Simulation summary

| compound | symmetry | case | method | remark | result | measured |
|---|---|---|---|---|---|---|
| Cd2SeTe | P-4m2, No. 115 | +3% strain applied along the [100] axis | CHGNet 0.3.0+D3(BJ) (machine-learned potential) | - | strain energy 0.327 meV per atom; uniaxial stress (tension positive) -0.013 GPa | - |
| Ti2MoCo6Ni3 | R3m, No. 160 | - | r²SCAN | - | elastic stiffness coefficient c33 462.8 GPa; elastic stiffness coefficient c44 108.8 GPa; ν_VRH 0.284; polycrystalline longitudinal sound velocity 6.792 km/s; polycrystalline transverse sound velocity 3.730 km/s; Debye temperature ΘD from the average sound velocity 552.8 K | - |
| Bi6O8Se | R-3 | - | GW (G₀W₀@HSE06) | - | calculated min. direct gap 3.324 eV; optical transition energy (median) 6.204 eV | - |
| Sc2In2BN5 | R3m, No. 160 | - | GW (G₀W₀@r2SCAN) | - | calculated min. direct gap 2.176 eV | - |
| B2 CoSi | - | - | GGA-PBEsol | - | total magnetic moment per atom 0.24 μ_B/atom | - |
| PdPtNi4B2 | Amm2, No. 38 | under biaxial strain of +1.6% in the (001) plane | GGA-PBEsol | - | average volume per atom 10.4 A^3/atom | - |
| VO | R-3m, No. 166 | relaxed from C2/m | LDA | - | N(E) within ~0.4 eV of EF 0.697 states/eV per atom | - |
| InB3N2As2 | Pmm2, No. 25 | - | r2SCAN+D3(BJ) | - | average volume per atom 15.1 A^3/atom | - |
| BaPb2P2O8 | R3m, No. 160 | - | HSEsol | - | calculated min. direct gap 5.013 eV | - |
| Zn2In3AlO8 | R-3m, No. 166 | - | SevenNet-l3i5+D3(BJ) (machine-learned potential) | without LO-TO splitting | highest phonon wavenumber at q = 0 (without LO–TO splitting) 610 cm^-1 | - |
| SrNb6O16 | Amm2, No. 38 | - | HSE | - | formation energy -2.81 eV atom⁻¹ | - |
| Mo3Sb7 | Im-3m | +2% uniaxial strain along [001], other dimensions held | GGA-PBEsol | - | N(E) within ~0.4 eV of EF 0.834 states/eV per atom; strain energy 4.694 meV per atom; uniaxial stress (tension positive) 3.442 GPa | - |
| Ba3Mn2S6 | I4/mmm, No. 139 | spins antiparallel between neighbouring (100) planes | r²SCAN | doubtful: it includes the strain energy of another functional's geometry | energy relative to the FM-initialized state 42.18 meV per Mn atom | - |
| Ba2ZnS3 | Pnma, No. 62 | biaxially strained by +1.6% in the (001) plane, cell otherwise fixed | r²SCAN | - | hole eff. mass (directional harmonic avg.) 0.819 m_e; strain energy 4.274 meV per atom; direction-averaged in-plane stress σip (positive for tension) 1.557 GPa | - |
| RhPdIn2 | P4/mmm, No. 123 | P4/mmm configuration 2 prior to optimization | r²SCAN | - | average volume per atom 17.0 A^3/atom | - |
| Sc5Bi4S | Immm | - | PET-MAD-S 1.6 (machine-learned potential) | - | average volume per atom 25.3 A^3/atom | - |
| V2MoSe6 | P-6m2, No. 187 | +1% strain applied along the [11-20] axis | r2SCAN+rVV10 | - | strain averaged over the two transverse directions -0.204 % | - |
| Ti2FeIr2PdZnGa | I2_12_12_1, No. 24 | +2.4% strain applied along the [100] axis | GGA-PBEsol | - | N(E) within ~0.4 eV of EF 0.454 states/eV per atom; near-EF spin polarization 9.63 %; largest atomic spin magnetic moment 0.222 μB; strain energy 3.789 meV per atom; uniaxial stress (tension positive) 1.887 GPa | - |
| gray As | R-3m | +4.5% uniaxial strain along [11-20] | HSE06+D3(BJ) | - | strain energy 15.57 meV per atom; uniaxial stress (tension positive) 5.395 GPa | - |
| CoCu | Pm-3m, No. 221 | pressure: 10 GPa | r2SCAN+rVV10 | - | total magnetic moment per atom 0.85 μ_B/atom | - |
| hexagonal LiO | - | biaxially strained by -4.5% in the (10-10) plane, cell otherwise fixed | GW (G₀W₀@HSE06) | - | calculated min. direct gap 7.051 eV | unstrained LiO (P63/mmc): optical gap 3.0 eV (powder, 295 K, UV/Vis diffuse reflectance) |
| Zn3SSeTe | Imm2 | +3% uniaxial strain along [010] | GGA-PBEsol | - | average volume per atom 23.3 A^3/atom | - |
| Co3Pd | Pmmn | - | GGA-PBEsol | - | total magnetic moment per atom 1.38 μ_B/atom | - |
| LaMnAl6 | P4/mmm, No. 123 | - | HSE | - | calculated energy gap 0.00 eV | - |